DFT results

triclinic MgSbF5 (P-1, no. 2), on the lattice of MgAuF5; LDA; calculated VBM–CBM gap: 1.89 eV
monoclinic C10H16N2O3Te4 (C2/c, no. 15); PBEsol+D3(BJ); calculated VBM–CBM gap: 1.79 eV
orthorhombic hafnium titanium oxide (HfTi3O8) (Immm, no. 71), +1.6% uniaxial strain along [100]; BLYP; calculated VBM–CBM gap: 1.95 eV
CTe2 (P42/mnm); DD-RSH-CAM; calculated VBM–CBM gap: 1.47 eV
hexagonal zirconium chromium aluminum nitride (Zr4CrAlN2) (P-6m2, no. 187); HSE (remark: doubtful); calculated VBM–CBM gap: 0.00 eV
orthorhombic cadmium magnesium selenide (Cd3Mg2Se5) (Imm2, no. 44); r²SCAN; calculated VBM–CBM gap: 1.80 eV
tetragonal intermetallic HfZrPd6 (P4/mmm, no. 123); r²SCAN; calculated VBM–CBM gap: 0.00 eV
hexagonal SnS2 (stannic sulfide) (P6_3/mmc, no. 194); r²SCAN+D3(BJ); calculated VBM–CBM gap: 0.45 eV; vs measured: SnS2 (P-3m1): band gap 2.34 eV (indirect absorption edge at 5-300 K)
rhombohedral C3H12InN (R3m, no. 160); HSE06+D3(BJ); calculated VBM–CBM gap: 5.74 eV
rhombohedral intermetallic Ta3Ti3Ir2 (R32, no. 155); HSE; calculated VBM–CBM gap: 0.00 eV
NiAl4 (I4/m), +1.2% biaxial strain in the (001) plane; GGA-PBEsol; calculated VBM–CBM gap: 0.00 eV
cubic intermetallic V7Ag (Im-3m, no. 229); HSE; calculated VBM–CBM gap: 0.00 eV
monoclinic silver cadmium gallium selenide (AgCd2GaSe4) (Pm, no. 6); GGA-PBEsol; calculated VBM–CBM gap: 0.00 eV; vs measured: AgCd2GaSe4 (Pmn21): band gap 1.7 eV (293 K, optical absorption edge)
Zr2Pt2GaBi (I-42d); TASK; calculated VBM–CBM gap: 1.31 eV
AgMgPS2O2 (C2); HSE; calculated VBM–CBM gap: 3.69 eV
β-trigermanium tetranitride, +3% biaxial strain in the (11-20) plane, other dimensions held; HSE; calculated VBM–CBM gap: 3.12 eV